zinc-blende MgSe (space group F-43m) (-1.2% biaxial strain in the (111) plane) was studied in r²SCAN, where its strain-induced change in total energy equals 2.207 meV/atom and its mean biaxial stress (tension positive) equals -1.133 GPa. B<sub>2</sub>Sc<sub>3</sub>N<sub>5</sub> (space group R3m) was studied in HSE06, where its theoretical minimum vertical band gap equals 3.510 eV. Within r2SCAN+D3(BJ), Zr<sub>2</sub>Pt<sub>2</sub>Se<sub>7</sub>Te (space group P3m1) (+0.5% uniaxial strain parallel to [1-100]) is found to have a volume of 24 Å^3/atom. Within r²SCAN, intermetallic MoNi<sub>2</sub> (space group P6/mmm) is found to have a volume of 12 Å^3/atom. Within HSEsol, ZrPtO4 (space group I41md) (remark: without LO-TO splitting) is found to have a highest-frequency Γ mode without LO–TO splitting of 802 1/cm. Within HSEsol, intermetallic NbGa (space group Cmcm) is found to have an average DOS within approximately ±0.2 eV of the Fermi level of 0.185 states/eV per atom, an average Fermi velocity of 5.107 10⁵ m/s, a Hill shear modulus of 82.26 GPa, a Young's modulus E in the Hill approximation of 214.4 GPa, a Poisson's ratio (Voigt–Reuss–Hill average) of 0.303 and a polycrystalline longitudinal sound velocity of 5.877 km s⁻¹. Within r2SCAN+D3(BJ)-ATM, Ti<sub>5</sub>Si (titanium silicide) (space group R32) is found to have an average DOS within approximately ±0.2 eV of the Fermi level of 0.789 states/eV per atom. Within PBEsol, Ba<sub>4</sub>O<sub>3</sub> (barium oxide) (space group P-43m) ((111)-plane biaxial strain: +1.2%) is found to have a volume of 31 Å^3/atom. Within SOGGA, BaCoAsO<sub>6</sub> (space group P312) (using the BaRhAsO<sub>6</sub> cell parameters) is found to have a magnetic moment of 0.2 μB/atom. Within PET-OMAD-S (machine-learned potential), WC-type ruthenium monoboride ((11-20)-plane biaxial strain: +1.2%) is found to have a volume of 10 Å^3/atom. Within SCAN, KBa2ReO6 (space group Fm-3m) is found to have a CBM effective mass of 0.90 m0. Within r²SCAN, intermetallic CaRu<sub>2</sub>Al<sub>3</sub> (space group P4/mmm) is found to have a ΔE<sub>f</sub> of -0.5 eV per atom. Within r²SCAN, Ag2ZnSiSe2S2 (space group C2) is found to have a directionally averaged hole effective mass (harmonic mean) of 0.848 m0, a highest Γ-point phonon frequency of the simulation cell of 485.6 1/cm and a mixing energy relative to Ag<sub>2</sub>ZnSiSe<sub>4</sub> and Ag<sub>2</sub>ZnSiS<sub>4</sub> in the I-4 structure of 4.515 meV/atom. Within HSE06, intermetallic ZrRu<sub>2</sub>Sn (space group Fm-3m) ((001)-plane biaxial strain: -0.5%) is found to have a strain-induced change in total energy of 1.104 meV/atom and a mean biaxial stress (tension positive) of -2.192 GPa. intermetallic Nb<sub>2</sub>RuCu (space group Cmmm) was studied in r2SCAN+D3(BJ), where its average DOS within approximately ±0.2 eV of the Fermi level equals 0.760 states/eV per atom and its average Fermi velocity equals 4.747 10⁵ m/s. HfSnO<sub>4</sub> (hafnium tin oxide) (space group I-4m2) was studied in PET-MAD-S 1.6 (machine-learned potential), where its volume equals 14 Å^3/atom. tetradymite (Bi2Te2S) (space group R-3m) (-2% uniaxial strain along [11-20]) was studied in rVV10, where its volume equals 33 Å^3/atom. Experimentally, unstrained Bi2Te2S (R-3m) has a volume of 32.48 Å³/atom (diffraction). Within HSE06, Mg<sub>4</sub>Hg<sub>3</sub>S<sub>6</sub>Se (space group R3m) (pressurized to 1 GPa) is found to have a theoretical bandgap of 1.1 eV. Within LDA, intermetallic PdSn<sub>2</sub> (space group Fm-3m) is found to have a bulk modulus B<sub>0</sub> of 102 GPa. rhombohedral potassium niobate was studied in LDA, where its theoretical minimum vertical band gap equals 3.233 eV. Within r²SCAN, intermetallic Mg<sub>3</sub>ZrPt<sub>4</sub> (space group Im-3m) is found to have a ΔE<sub>f</sub> of -0.9 eV per atom. Fe<sub>5</sub>SiAs (space group P4/mmm) ((001)-plane biaxial strain: -2%) was studied in PBEsol, where its a equals 3.630 angstrom, its lattice constant c equals 6.302 angstrom, its ρ equals 7.644 g/cm3, its average nearest-neighbor distance ⟨d<sub>NN</sub>⟩ equals 2.389 angstrom, its minimum distance from Si to its nearest neighbors equals 2.438 angstrom and its longest Si bond length in the first coordination shell equals 2.567 angstrom. Within SevenNet-0 (machine-learned potential), TlInCl<sub>3</sub> (thallium indium chloride) (space group R3) is found to have a C<sub>44</sub> of 4.83 GPa, a Poisson's ratio (Voigt–Reuss–Hill average) of 0.410, a polycrystalline longitudinal sound velocity of 2.408 km s⁻¹, a v<sub>t</sub> (polycrystal) of 0.941 km s⁻¹ and a Θ<sub>D</sub> (elastic) of 98.63 K. WHf2S5Te (space group P3m1) was studied in r2SCAN+D3(BJ), where its average DOS within approximately ±0.2 eV of the Fermi level equals 0.381 states/eV per atom.